| compound | symmetry | system | theory | remark | result | measured |
|---|---|---|---|---|---|---|
| InAl2BP4 | Cm | - | HSE06@PBE | - | computed energy band gap 1.2 eV | - |
| IrAgZnGa | F-43m, No. 216 | lattice parameters set to IrRhZnGa values | PBEsol | - | elastic constant C44 116.1 GPa; Poisson's ratio (Hill) 0.413 | - |
| V2O5 | Pbam | +3% shear strain between [010] and [001] | PBEsol | doubtful: it relaxed to a cell whose proportions differ from the given one's by over 8% | computed minimum direct energy gap 1.196 eV | unstrained V2O5 (Pmmn): smallest direct gap = 2.3 eV (powder, diffuse reflectance) |
| TiSn2NbS8 | P3m1 | - | optB88-vdW | - | V/N 22 Å³ per atom | - |
| MgLa2CoO6 | R-3, No. 148 | - | MS2 | - | electronic DOS in a window of about ±0.2 eV centered on the Fermi energy 0.488 states/eV per atom; spin polarization near the Fermi level -99.92 %; largest single-site spin moment (m_max) 0.693 Bohr magnetons | - |
| W3Au | Pm-3n, No. 223 | uniaxial ε_[111] = +1.6%, ε⊥ = 0 | PBEsol | - | computed energy band gap 0.0 eV | - |
| FePt3Co8 | P2/m, No. 10 | - | PET-OMat-S (machine-learned potential) | - | Voigt–Reuss–Hill shear modulus 94.78 GPa; Hill-averaged Young's modulus 230.4 GPa; Poisson's ratio (Hill) 0.216; longitudinal acoustic velocity (polycrystalline average) 4.565 km s⁻¹; S-wave velocity of the polycrystalline material 2.748 km s⁻¹; elastic-constant Debye temperature TD 392.3 K | - |
| BaSnZr2O6 | Amm2 | - | WC | - | electron effective mass 0.66 m_e | - |